Computed values

YAuSi [#187], (11-20) surface plane, film 8.5 angstroms in thickness / SevenNet-0 (machine-learned potential) / surface energy 1.11 J/m²
Mn5Fe2 [C2/c], (110) surface, 7.9 Å film / GGA-PBEsol (remark: doubtful) / density of states within about 0.2 eV of the Fermi level 1.165 states/eV per atom / spin polarisation near the Fermi level 5.16 % / largest spin moment on one atom 3.288 μB
pseudobrookite-type MgTi2O5, Ti-site Ca (CaTi), on 1 of 12 sublattice sites / HSE06 (remark: doubtful) / computed widest gap near the Fermi level 2.109 eV [measured: undoped MgTi2O5 (pseudobrookite, Cmcm): band gap 3.4 eV]
Cs5HF4 [I4/m], (110) surface, 6.7 Å film / PBEsol+D3(BJ) / ionization potential 2.99 eV
V6AlSn [#200], Al-site Zn (Zn(Al)), on 1 of 4 sublattice sites / r²SCAN / lattice constant a 4.860 Å / mean distance from the doped site to its 12 nearest neighbours 2.696 Å / change in volume per atom -0.040 %
CaRh3Ga2 [#191], Ga-site Zn (ZnGa), on 1 of 12 sublattice sites / PET-MAD-S 1.6 (machine-learned potential) / substitution energy 0.86 eV
Sr3RhN3 [#176], Rh-site Co (CoRh), on 1 of 4 sublattice sites / GGA-PBEsol / density of states within about 0.4 eV of the Fermi level 0.623 states/eV per atom / spin polarisation near the Fermi level -8.20 % / net spin moment of the cell 2.33 μB / largest spin moment on one atom 0.899 μB
ZrInSn [#63] / MACE-MPA-0 (machine-learned potential) / formation energy -0.34 eV per atom
NiCuAl [#63], (001) surface plane, film 5.7 angstroms in thickness / LDA / work function 4.92 eV
InGaSb2 [Pmc21], (110) surface, 11.6 Å film / PET-MAD-S 1.6 (machine-learned potential) / surface energy 0.41 J/m²
Nb3IrPt2 [P4/mmm], (101) surface, 8.2 Å film / HSE06 / density of states within about 0.2 eV of the Fermi level 0.699 states/eV per atom
Fe4RhPd4 [I4/mmm], (110) surface, 11.2 Å film / r²SCAN / density of states within about 0.2 eV of the Fermi level 0.653 states/eV per atom / spin polarisation near the Fermi level -53.63 % / largest spin moment on one atom 3.431 μB
Ta3In [P4/mmm] / r²SCAN / density of states within about 0.4 eV of the Fermi level 0.538 states/eV per atom / shear modulus (Hill average) 82.40 GPa / Young's modulus (Hill average) 212.6 GPa / elastic constant C11 257.3 GPa / elastic constant C12 145.2 GPa / elastic constant C13 122.2 GPa
Ca2NH [#227] / DSH / computed band gap 2.92 eV
K3TiNb2O9 [#164], neutral vacancy on the K sublattice (VK) (site 2 of 2), 30-atom simulation cell / r²SCAN / density of states within about 0.4 eV of the Fermi level 0.454 states/eV per atom
SrHfPd2 [P4/mmm], neutral Hf-on-Pd antisite, 32-atom cell, from the pure elements / r2SCAN-L (remark: doubtful: it includes the strain energy of another functional's geometry) / formation energy 3.40 eV
FeBiO4 [#65] / HSE06 (remark: doubtful) / computed band gap 1.07 eV
VOF2 [#14], O-site N (N(O)), on 1 of 8 sublattice sites / r²SCAN / computed widest gap near the Fermi level 1.129 eV / computed gap between filled and empty levels 0.679 eV
Ga3Al2As5 [#119] / SevenNet-l3i5 (machine-learned potential) / volume 23.8 Å³ per atom
Cu2GeS3 [#44], (010) surface plane, film 11.0 angstroms in thickness / HSE06 / computed band gap 0.75 eV [measured: bulk Cu2GeS3 (Cc): band gap 1.59 eV (exciton photoluminescence)]
Sr2UCu2S5 [#12] / MACE-MPA-0 (machine-learned potential) / volume 21.9 Å³ per atom
Ba5Nb4O15 [#164], Nb-site Zr (ZrNb) (3-fold site), on 1 of 4 sublattice sites / HSE06 / computed widest gap near the Fermi level 3.239 eV / computed gap between filled and empty levels 0.000 eV / net spin moment of the cell 1 μB / largest spin moment on one atom 0.320 μB [measured: undoped Ba5Nb4O15 (P-3m1): band gap 3.91 eV (powder, diffuse reflectance onset)]
VPtGa [#107], (110) surface plane, film 5.9 angstroms in thickness / r²SCAN / mean distance to the nearest neighbour 2.532 Å / distance between the film's outermost nuclei 4.504 Å / shortest distance between two atoms 2.494 Å
MgPb2SSe2 [P3m1], (11-20) surface, 8.2 Å film / HSE06 / ionization potential 5.35 eV
InGaAl2S6 [#146], Al-site Sn (SnAl) (site 1 of 2), on 1 of 6 sublattice sites / optB88-vdW (remark: doubtful: the moment doesn't fit the electron count, so bands are partly filled on this k-mesh) / net spin moment of the cell 0.582 μB / largest spin moment on one atom 0.126 μB
NiAl12 [#204] / GGA-PBEsol / lowest optical phonon at the zone centre (negative if imaginary) 115.2 cm⁻¹
TiV2Si6 [#21], (001) surface plane, film 19.1 angstroms in thickness / r²SCAN / work function 4.22 eV
Ta2Mn [#139] / r2SCAN-L / density of states within about 0.4 eV of the Fermi level 0.429 states/eV per atom
TaTi4C5 [#87] / PET-OMat-S (machine-learned potential) (remark: without LO-TO splitting) / highest zone-center phonon frequency 684 cm⁻¹
RhPt4Al5 [#83], (101) surface plane, film 5.6 angstroms in thickness / r²SCAN / work function 4.51 eV
Mg2SiO4 [#164], Si-site Ni (NiSi), on 1 of 6 sublattice sites / RS-DDH / computed gap between filled and empty levels 0.000 eV / net spin moment of the cell 4 μB / largest spin moment on one atom 2.114 μB
Mo2SSe3 [Pmc21] / HSE06+D3 / computed band gap 1.44 eV